{"compound": "RuSiTi", "space_group": "Pnma, No. 62", "system": "+1% [010] uniaxial strain", "method": "HSE12s", "theoretical energy band gap [eV]": 0.00}
{"compound": "WSTe", "space_group": "Cm", "method": "DFT-LDA", "remark": "doubtful: it includes the strain energy of another functional's geometry", "enthalpy of formation [eV/atom]": -0.49}
{"compound": "LaSc2Si4", "space_group": "Immm, No. 71", "system": "-1.5% biaxial strain parallel to (001)", "method": "rSCAN", "electronic density of states near the Fermi level (within about 0.2 eV) [states/eV per atom]": 0.409}
{"compound": "LaAu2Li2", "space_group": "I4/mmm", "method": "MACE-MPA-0 (machine-learned potential)", "atomic volume [Å³/atom]": 21.5}
{"compound": "Co2Ga4IrNi", "space_group": "R-3m, No. 166", "method": "HSE06 hybrid DFT", "theoretical energy band gap [eV]": 0.00}
{"compound": "Al5Cu2IrNi2", "space_group": "P4mm, No. 99", "method": "vdW-DF-cx", "atomic volume [Å³/atom]": 12.6}
{"compound": "Hf4Mo", "space_group": "Fmmm, No. 69", "method": "r2SCAN meta-GGA", "enthalpy of formation [eV/atom]": 0.14}
{"compound": "PtNi2In4", "space_group": "R-3m", "system": "+1.5% uniaxial strain along [0001]", "method": "DFT (PBEsol)", "atomic volume [Å³/atom]": 18.9}
{"compound": "CrPS4 (chromium thiophosphate)", "system": "free-standing 2D crystal", "method": "DFT-LDA", "maximum atom-resolved spin moment [μB]": 3.077}
{"compound": "Ag2AlCu2Ga2InSe4Te4", "space_group": "C2, No. 5", "system": "+2% biaxial strain parallel to (100)", "method": "r2SCAN meta-GGA", "lattice parameter a [Å]": 8.431, "b [Å]": 12.07, "lattice parameter c [Å]": 8.640, "density [g cm⁻³]": 5.479, "average nearest-neighbor distance [Å]": 2.538, "shortest Ag–neighbor distance in the first coordination shell [Å]": 2.653}
{"compound": "GaAlNBi", "space_group": "P3m1", "method": "PET-MAD-S 1.6 (machine-learned potential)", "remark": "without LO-TO splitting", "highest Γ-point phonon frequency [1/cm]": 625}
{"compound": "PbSe5Zn4", "space_group": "I-4m2, No. 119", "method": "optB88-vdW", "me* [m_0]": 0.47}
{"compound": "La4PdO7", "space_group": "C2/m", "method": "r2SCAN meta-GGA", "shortest O–neighbor distance in the first coordination shell [Å]": 2.030, "distance from O to its farthest first-shell neighbor [Å]": 2.502}
{"compound": "Ca2SSb2Sr2", "space_group": "I4/mmm, No. 139", "method": "DFT (PBEsol)", "hole eff. mass (directional harmonic avg.) [m_0]": 0.329, "VRH shear modulus G [GPa]": 26.41, "E_Hill [GPa]": 65.13, "c11 [GPa]": 98.57, "c12 [GPa]": 8.96}
{"compound": "GaHfNbTi", "space_group": "P4mm, No. 99", "method": "HSE06 hybrid DFT", "theoretical energy band gap [eV]": 0.00}
{"compound": "CNRb", "space_group": "R3m, No. 160", "system": "in the KCN lattice", "method": "BEEF-vdW", "hole eff. mass (directional harmonic avg.) [m_0]": 2.340}
{"compound": "C16H4Cl4N4", "space_group": "P-1, No. 2", "system": "+0.5% biaxial strain parallel to (001)", "method": "rVV10", "atomic volume [Å³/atom]": 12.4, "experimental value": "unstrained C16H4Cl4N4 (P-1): volume = 12.89 Å³/atom (296 K, diffraction)"}
{"compound": "C18H10S4", "space_group": "P-1", "method": "r²SCAN+D3(BJ)", "theoretical energy band gap [eV]": 1.11}
{"compound": "C8H8OSe2", "space_group": "P-1, No. 2", "system": "P = 1 GPa", "method": "rVV10", "atomic volume [Å³/atom]": 10.2}
{"compound": "NpSi2 (neptunium disilicide)", "space_group": "C2/c, No. 15", "method": "WC", "magnetic moment [μB/atom]": 0.00}
{"compound": "Hf4Ta4Ti7Mn", "space_group": "P-43m", "method": "SevenNet-l3i5 (machine-learned potential)", "remark": "without LO-TO splitting", "highest Γ-point phonon frequency [1/cm]": 174}
{"compound": "Hf4MgN5", "space_group": "Immm, No. 71", "method": "PET-MAD-S 1.6 (machine-learned potential)", "atomic volume [Å³/atom]": 11.4}
{"compound": "In2Te2S3", "space_group": "C2/m", "method": "r²SCAN+D3(BJ)", "hole eff. mass (directional harmonic avg.) [m_0]": 0.246}
{"compound": "AgIn4Ta5", "space_group": "P4/mmm, No. 123", "system": "in the Hf5AgIn4 lattice", "method": "r2SCAN meta-GGA", "electronic density of states near the Fermi level (within about 0.2 eV) [states/eV per atom]": 0.572}
{"compound": "Cs2H5In", "space_group": "P4/mmm, No. 123", "method": "HSE06 hybrid DFT", "atomic volume [Å³/atom]": 22.3}
{"compound": "BePbTe4Zn2", "space_group": "P3m1, No. 156", "method": "r2SCAN meta-GGA", "me* [m_0]": 0.77}
{"compound": "Al3CoNi2", "space_group": "P3m1, No. 156", "method": "DFT (PBEsol)", "transverse elastic wave velocity in the polycrystal [km s⁻¹]": 3.436, "Debye temperature derived from elastic moduli [K]": 493.2}
{"compound": "GeLiLuNi", "space_group": "F-43m, No. 216", "method": "MS1", "me* [m_0]": 0.50}
{"compound": "AgAuNiPd3", "space_group": "P-6m2, No. 187", "method": "PET-OMat-S (machine-learned potential)", "VRH shear modulus G [GPa]": 22.92, "E_Hill [GPa]": 65.23, "c11 [GPa]": 195.3, "c12 [GPa]": 161.0, "c13 [GPa]": 68.11, "c33 [GPa]": 280.5}
{"compound": "purple gold (AuAl2)", "system": "+2% [110] uniaxial strain", "method": "HSE12", "electronic density of states near the Fermi level (within about 0.2 eV) [states/eV per atom]": 0.246, "average band velocity magnitude at EF [10⁵ m/s]": 13.30}
{"compound": "MoTe4Ti", "space_group": "P2/m, No. 10", "system": "in the HfTiTe4 lattice", "method": "HSE06 hybrid DFT", "maximum atom-resolved spin moment [μB]": 2.240}
{"compound": "Co2In3Ni", "space_group": "P4/mmm, No. 123", "method": "DFT (PBEsol)", "electronic density of states near the Fermi level (within about 0.4 eV) [states/eV per atom]": 0.707, "spin polarisation in the vicinity of the Fermi level [%]": -11.29, "maximum atom-resolved spin moment [μB]": 0.605}